Calculated properties

Within WC, ScZrV2Bi2 [I4mm] (on the lattice of ScZrV2Sb2) is found to have a calculated E_gap of 0.00 eV. ordered Ga₀.₄Al₀.₆N [#160] (-3.6% isotropic strain within the (0001) plane) was studied in evGW0@r2SCAN, where its calculated E_gap equals 4.15 eV. Measurements on Ga0.4Al0.6N (alloy, P63mc) find a band gap of 5.0 eV (film, 10 K, band-edge photoluminescence peak). Within PET-OMat-S (machine-learned potential), ordered RhCd₀.₅Hg₁.₅ [#65] (-1.5% [010] uniaxial strain) is found to have a volume of 18.7 Å^3/atom. Within PET-OMAD-S (machine-learned potential), Sc3InGaN5 [R3m] is found to have a ΔH_f of -1.23 eV atom⁻¹. Within DFT-PBEsol, Mn₃SnGe₂ [#191] is found to have a calculated E_gap of 0.00 eV. In₄Se₃S₂ [#12] was studied in BEEF-vdW, where its volume equals 26.3 Å^3/atom. Within DFT (r2SCAN), Sc₄AlGaN₂ [#187] is found to have a ΔH_f of -1.31 eV atom⁻¹. Within OFR2, V₂Ni₂PtPd [#25] is found to have a volume of 12.6 Å^3/atom. Within HISS, ordered Sn₀.₅Si₀.₅Pb [#160] is found to have a calculated E_gap of 0.00 eV. Within PET-OMat-S (machine-learned potential), zinc-blende boron phosphide (-2% isotropic strain within the (110) plane) is found to have a strain energy of 11.90 meV/atom and a ⟨σ_∥⟩ (tension positive) of -8.430 GPa. MgSnBr6 [R-3] (-3% biaxial strain in the (0001) plane) was studied in HISS+SOC, where its volume equals 27.4 Å^3/atom. Sc₂Al₃ [#83] was studied in PET-MAD-S 1.6 (machine-learned potential) (remark: without LO-TO splitting), where its highest phonon wavenumber at q = 0 (without LO–TO splitting) equals 318 1/cm. Within DFT (r2SCAN), Ta4NbMo7 [I4/mmm] is found to have a ρ of 12.52 g/cm3, an avg. NN distance r_NN of 2.768 Å, an a-axis lattice constant of 4.530 Å, a cell parameter along the c axis of 19.25 Å, an average bond length from Mo to its 8 closest atoms of 2.773 Å and an average bond length from Nb to its 8 closest atoms of 2.759 Å. Nb3Ru [Immm] was studied in HSEsol+SOC, where its calculated E_gap equals 0.00 eV. Within hybrid DFT (HSE06), Y₂LuInO [#123] is found to have a calculated E_gap of 0.00 eV. Within SevenNet-l3i5 (machine-learned potential), AuSbF₆ [#148] (remark: without LO-TO splitting) is found to have a highest phonon wavenumber at q = 0 (without LO–TO splitting) of 565 1/cm. Within HISS, Be₂PN₃ [#36] (at 2.5 GPa) is found to have a calculated smallest direct gap of 7.224 eV. Within DFT-PBEsol, SnPbGe₃Si₃ [#6] (biaxially strained by +1.6% in the (001) plane, cell otherwise fixed) is found to have an avg. NN distance r_NN of 2.511 Å, a min. Ge–1NN distance of 2.453 Å and a maximum distance from Ge to its first-shell neighbors of 2.691 Å. Within DFT (LDA), zinc tungstate [#88] is found to have a volume of 10.2 Å^3/atom. Experimentally, ZnWO4 (P2/c) has a volume of 11.03 Å³/atom (diffraction). Within DFT (r2SCAN), Zr4CO3 [P2/m] is found to have a ΔH_f of -2.30 eV atom⁻¹. Within hybrid DFT (HSE06), ordered VSi₀.₅Ge₀.₅ [#4] is found to have a density of states N(E) averaged over approximately E_F ± 0.4 eV of 0.370 states/eV per atom, an isotropic shear modulus μ (Hill approximation) of 72.32 GPa, a Young's modulus (Voigt–Reuss–Hill average) of 192.0 GPa, a highest Gamma-point phonon wavenumber of the calculated cell of 459.1 1/cm, a ΔE_mix vs. P213 VGe and P213 VSi of 8.808 meV/atom and a Poisson's ratio (Voigt–Reuss–Hill average) of 0.328. Cd₃MgS₃Te [#156] was studied in DFT (r2SCAN), where its calculated smallest direct gap equals 0.615 eV. Within hybrid DFT (HSE06), V2WB6 [R-3m] is found to have an elastic stiffness c33 of 562.5 GPa, an elastic stiffness c44 of 214.6 GPa, a Poisson's ratio (Voigt–Reuss–Hill average) of 0.208, a v_L (polycrystal) of 8.931 km/s, a transverse elastic wave velocity in the polycrystal of 5.421 km/s and a Θ_D (elastic) of 891.6 K. Hf₃PbC [#63] was studied in MACE-MPA-0 (machine-learned potential), where its isotropic shear modulus μ (Hill approximation) equals 65.41 GPa, its Young's modulus (Voigt–Reuss–Hill average) equals 169.9 GPa, its Poisson's ratio (Voigt–Reuss–Hill average) equals 0.299, its v_L (polycrystal) equals 4.115 km/s, its transverse elastic wave velocity in the polycrystal equals 2.204 km/s and its Θ_D (elastic) equals 276.5 K. zinc diiodide [#164] was studied in HSE06+D3, where its ρ equals 5.355 g/cm3, its avg. NN distance r_NN equals 2.842 Å, its a-axis lattice constant equals 4.051 Å, its cell parameter along the c axis equals 6.966 Å and its mean distance d_avg of the 3 nearest atoms from the I site equals 2.842 Å. Experiment gives it a density of 4.7 g/cm³ (CdI2 type) and a = 4.25, c = 6.54 Å (CdI2 type). Sr₂RhAg [#123] was studied in DFT (LDA), where its volume equals 24.0 Å^3/atom. Within DFT (LDA), ScGaN2 [Pmn21] is found to have a calculated smallest direct gap of 2.563 eV. Within rev-vdW-DF2, calcium acetylide [#136] is found to have a min. optical phonon freq. at Γ (imag. as negative) of -88.95 1/cm. beta-molybdenum diboride [#166] (at 2.5 GPa) was studied in HSE12s, where its volume equals 8.9 Å^3/atom. In experiments on MoB2 (P6/mmm) at ambient pressure, the volume is 8.14 Å³/atom (diffraction). Within HSE12, TaHfC2 [R3m] is found to have a volume of 12.0 Å^3/atom. Ti4Al3 [P6/mmm] (+4.5% shear strain between [1-100] and [0001]) was studied in hybrid DFT (HSE06) (remark: without LO-TO splitting), where its highest phonon wavenumber at q = 0 (without LO–TO splitting) equals 501 1/cm. Within HLE17, Mg₂CuGaSe₄ [#121] is found to have a harmonic mean of the directional hole effective masses of 0.936 m_0.